According to r²SCAN+rVV10, AgTi₂Si₂N₅ (P3̄m1) has a V/N of 11.3 Å³/atom.
At the r²SCAN+rVV10 level, Ca₃Ru(CN)₄ (R3m) shows a V/N of 15.8 Å³/atom.
At the DFT-r2SCAN level, NaZn4N3 (P-3m1) shows a V/N of 12.1 Å³/atom.
According to optB86b-vdW, LuScO₂I₂ (Pma2) has a V/N of 22.6 Å³/atom.
According to DFT-r2SCAN, ZnTi3N2 (P63/mmc) has a V/N of 11.9 Å³/atom.
At the r²SCAN+rVV10 level, ReAlSi (I4mm) shows a V/N of 13.4 Å³/atom.
At the rev-vdW-DF2 level, alpha-GeTe shows a V/N of 27.6 Å³/atom. When GeTe (Fm-3m) is measured, the volume is 26.81 Å³/atom (diffraction).
According to r²SCAN+rVV10, TlInS₂-III has a V/N of 23.7 Å³/atom. As measured, TlInS2 (P63/mmc) has a volume of 23.43 Å³/atom (diffraction).
At the DFT-r2SCAN level, Ca₂AlSbO₆ (P2₁/c) shows a V/N of 11.0 Å³/atom.
According to DFT-r2SCAN, Li₅PtN₂ (P2/m) has a V/N of 11.2 Å³/atom.
According to DFT-r2SCAN, CdTlAs (P3m1) has a V/N of 28.5 Å³/atom.
At the DFT-r2SCAN level, FeAsS (P21212) shows a V/N of 14.3 Å³/atom. Experimentally, FeAsS (P-1) has a volume of 14.54 Å³/atom (diffraction).
At the DFT-r2SCAN level, RaBaH₃ (P2₁/m) shows a V/N of 24.6 Å³/atom.
According to r²SCAN+rVV10, Ga₂ICl₇ (C2) has a V/N of 30.9 Å³/atom.
At the DFT-r2SCAN level, Li₄Pd₇Ge₆ (Im3̄m) shows a V/N of 15.6 Å³/atom.
At the DFT-r2SCAN level, Al₄Sb₂O₉ (P321) shows a V/N of 12.7 Å³/atom.